Simulation summary

BeGa23Nb5PO48 (space group P1) by HSE06 -> computed bandgap energy 1.04 eV
CoZr4(AsO4)6 (space group P-1) by r2SCAN+U (remark: the magnetic order is undecided) -> maximum local magnetic moment 2.54 μB, saturation magnetization 0.06 T, E(lowest non-FM order) − E(FM) 0.0 meV per magnetic atom
V2O5 (space group C2/m) by r2SCAN+U+rVV10 -> crystal density 3.32 g/cm3, energy relative to competing phases 51 meV per atom [measured: V2O5 (orthorhombic, Pmmn): density 3.36 g/cm³]
Ba8ScHf3Ta4O24 (space group Pm-3m), compare: mixture by RPBE against the same mixture relaxed again -> E_RPBE(compound) − E_RPBE(competing-phase mixture) 34 meV per atom
Li4Cu2AlSn2BS10 (space group P222_1) by HSE06 -> net magnetization 0.00 μ_B/atom
CsZr2I5 (space group P-1) by r2SCAN+rVV10 -> shear modulus of elasticity 8 GPa, elastic modulus (E) 21 GPa
ScZr3C3Sb (space group P63mc) by r2SCAN -> average volume per atom 15.5 Å³ per atom
Mg2HfTiO6 (space group R3) by r2SCAN+U -> bulk modulus K 166 GPa
tetragonal double perovskite Sr2GaSbO6 by r2SCAN+rVV10 -> average volume per atom 12.1 Å³ per atom
CuSe (space group P-3m1), (0001) surface by r2SCAN -> surface formation energy 0.20 J/m2
LuIr4B4 (space group P4_2/nmc) by r2SCAN -> net magnetization 0.00 μ_B/atom
TaGe2 (space group P6222) by PBEsol -> crystal density 11.42 g/cm3, energy relative to competing phases -73 meV per atom, N(EF) 0.41 per eV per atom [measured: density 11.28 g/cm³ (CrSi2 type, pycnometric)]
AlCrO3 (space group R-3), ion: O, by: vacancy, directions: 1 by HSE06 (on a learned potential's structures, which DFT didn't relax again where its forces were small, with any size correction from that potential's own relaxations, and in HSE06's lattice) (remark: here with no correction for the supercell's size) -> HSE06 migration energy for vacancy-mediated O diffusion along the most favorable pathway 1.67 eV
Zr16Ge16Sb5As2Te9 (space group P2) by r2SCAN -> formation energy from the elements -0.79 eV per atom
LaYGe2 (space group Pmn2_1) by PBEsol -> formation energy from the elements -0.91 eV per atom
Ir2ReO6 (space group P4_2/mnm) by r2SCAN -> maximum local magnetic moment 0.58 μB, saturation magnetization 0.00 T, magnitude of the spin polarization at the Fermi level 0.00 %, E(lowest non-FM order) − E(FM) -23 meV per magnetic atom
Cs3YRu4Si2P2 (space group P4/nmm) by HSE06 -> computed bandgap energy 0.00 eV
HgAl2Se2 (space group P-6m2) by HSE06 -> computed bandgap energy 1.77 eV
YCo4B (space group P6/mmm) by r2SCAN -> average volume per atom 12.3 Å³ per atom [measured: volume 12.54 Å³/atom (diffraction)]
Zn2TiSnN4 (space group Pmn2_1) by r2SCAN -> shear modulus of elasticity 66 GPa, elastic modulus (E) 175 GPa
Ti2Si (space group P-62m) by r2SCAN -> shear modulus of elasticity 89 GPa, elastic modulus (E) 222 GPa
Li2B4N5H (space group Pnma) by PBEsol -> average volume per atom 9.0 Å³ per atom
double perovskite Ba2CaTeO6 by r2SCAN -> bulk modulus K 118 GPa
ScNbO4 (space group C2/m) by r2SCAN -> computed bandgap energy 3.75 eV [measured: ScNbO4 (P2/c): optical gap 4.8 eV (from a fit with excitons, not a Tauc plot, at room temperature, by diffuse reflectance, on a powder)]
BaAu2GeS4 (space group I222) by r2SCAN -> shear modulus of elasticity 11 GPa, elastic modulus (E) 30 GPa
Y2Se3 (space group C2/c) by r2SCAN+rVV10 -> net magnetization 0.00 μ_B/atom
Gd8RhTa7O32 (space group C2) by r2SCAN -> average volume per atom 12.6 Å³ per atom
BaSrTiO4 (space group P4/nmm) by HSE06 -> net magnetization 0.00 μ_B/atom
KSr7As3Te3 (space group R3) by r2SCAN+rVV10 -> formation energy from the elements -1.59 eV per atom
Ra2Nb2O7 (space group Cmc2_1), (010) facet by r2SCAN+rVV10 -> ionization energy 6.68 eV
MnHf2Te2 (space group I4/mmm) by r2SCAN -> formation energy from the elements -0.56 eV per atom
Cu3Ge2Ta2O12 (space group Pn-3), (100) surface by r2SCAN+U -> ionization energy 7.81 eV